{"formula": "La3MnAlS7", "sg": "P63", "case": "spins ferromagnetic", "xc": "r²SCAN", "cell volume per atom [Å^3/atom]": 23.1}
{"formula": "ZnSc2Sb4", "sg": "#115", "xc": "MS0", "cell volume per atom [Å^3/atom]": 23.7}
{"formula": "GaCuMg2Se4", "sg": "#5", "xc": "PBEsol", "relative energy vs. I-42m ordering [meV per atom]": -5.395}
{"formula": "Al10NiCo3Ti2", "sg": "#38", "xc": "r²SCAN", "maximum first-shell Al–neighbour separation r_max [angstrom]": 2.996}
{"formula": "Zr5HfO6", "sg": "#189", "xc": "r²SCAN+D3(BJ)", "ΔHf [eV/atom]": -2.95}
{"formula": "PbCo7", "sg": "#139", "xc": "PBEsol", "bulk modulus B0 [GPa]": 183}
{"formula": "cubic pyrochlore Ta2Ca2O7", "case": "-1.6% strain applied along the [111] axis", "xc": "r²SCAN", "cell volume per atom [Å^3/atom]": 12.9, "expt.": "unstrained Ta2Ca2O7 (Fd-3m): volume = 12.67 Å³/atom (diffraction)"}
{"formula": "GaNiAgSc", "sg": "#164", "xc": "PET-OMat-S (machine-learned potential)", "bulk modulus B0 [GPa]": 101}
{"formula": "Zn6S3Se2Te", "sg": "#160", "case": "[0001], [1-100] shear strain component = +1.5%", "xc": "HSE06", "mean nearest-neighbour distance [angstrom]": 2.400, "shortest center-to-vertex distance in the Zn coordination polyhedron [angstrom]": 2.333, "maximum first-shell Zn–neighbour separation r_max [angstrom]": 2.655}
{"formula": "TaCs2OBr5", "sg": "#107", "case": "pressure: 3 GPa", "xc": "SG4", "computed bandgap [eV]": 1.63}
{"formula": "MgCu2TiTe4", "sg": "I-42m", "xc": "HSE06", "remark": "doubtful", "effective mass of electrons [m₀]": 0.62}
{"formula": "NbW3S3Se5", "sg": "P3m1", "xc": "r²SCAN+rVV10", "remark": "doubtful: it includes the strain energy of another functional's geometry", "ΔHf [eV/atom]": -0.80}
{"formula": "NbSiC2", "sg": "#160", "case": "lattice parameters set to TiSiC2 values", "xc": "rSCAN", "density of states N(E) averaged over approximately EF ± 0.2 eV [states/eV per atom]": 0.396, "avg. Fermi velocity vF [10⁵ m/s]": 3.711}
{"formula": "BeRbSb", "sg": "#194", "xc": "r²SCAN", "C13 [GPa]": 7.69, "C33 [GPa]": 51.62, "C44 [GPa]": 15.15, "Poisson's ratio from the Hill-averaged bulk and shear moduli": 0.203, "longitudinal sound velocity vl (polycrystalline) [km s⁻¹]": 4.020, "vt (polycrystal) [km s⁻¹]": 2.455}
{"formula": "BaSeBr", "sg": "#71", "case": "lattice parameters set to BaSBr values", "xc": "HSE06", "computed minimum vertical band gap [eV]": 2.845}
{"formula": "GaInO3", "sg": "#169", "case": "-1% strain applied along the [0001] axis", "xc": "r²SCAN", "cell volume per atom [Å^3/atom]": 15.8, "expt.": "unstrained GaInO3 (P63/mmc): volume = 11.42 Å³/atom (diffraction)"}
{"formula": "MgCa4Sr", "sg": "#123", "xc": "HISS", "computed bandgap [eV]": 0.00}
{"formula": "Pd4Ta", "sg": "#87", "case": "lattice parameters set to TaNi4 values", "xc": "r²SCAN", "density of states N(E) averaged over approximately EF ± 0.2 eV [states/eV per atom]": 0.555}
{"formula": "V2NiS4", "sg": "#12", "xc": "AM05", "density of states N(E) averaged over approximately EF ± 0.4 eV [states/eV per atom]": 0.685}
{"formula": "SnGeO3", "sg": "#11", "xc": "LC-ωPBE", "computed minimum vertical band gap [eV]": 8.320}
{"formula": "Lu4AsTe3", "sg": "#65", "case": "pressure: 0.5 GPa", "xc": "PET-OMAD-S (machine-learned potential)", "cell volume per atom [Å^3/atom]": 25.9}
{"formula": "RhLaH6", "sg": "#166", "xc": "WC", "computed minimum vertical band gap [eV]": 2.277}
{"formula": "CdCu2O4", "sg": "#88", "case": "ε_biax = +3% in the (001) plane", "xc": "SCAN0", "computed minimum vertical band gap [eV]": 2.775}
{"formula": "Al3NiCo4", "sg": "#99", "xc": "AM05", "computed bandgap [eV]": 0.00}